Simulation summary

Q: What does r²SCAN give for As1 Sb1 Se3 (P21/c)?
A: The theoretical density is 4.84 g cm⁻³, the energy above the convex hull of competing phases is 13 meV per atom and the atomization energy per atom is 2.80 eV/atom.

Measurements on N2 O1 Si2 (Cmc21) find a formation enthalpy of -888 kJ/mol (powder, 298.15 K, Knudsen-cell mass spectrometry).
Q: What does r²SCAN give for N2 O1 Si2 (Cmc21) (treated as non-magnetic)?
A: The formation energy per atom is -1.83 eV/atom.

Measurements on Cu3TaSe4 (P-43m) find a band gap of 2.36 eV (powder, optical measurement).
Task: estimate the r²SCANh result for sulvanite-type Cu3TaSe4.
Answer: calculated energy gap 2.42 eV

Q: What does GGA-PBEsol give for a (20-21)-oriented surface of B35 CoSn (treated as non-magnetic)?
A: The work function φ is 4.64 eV.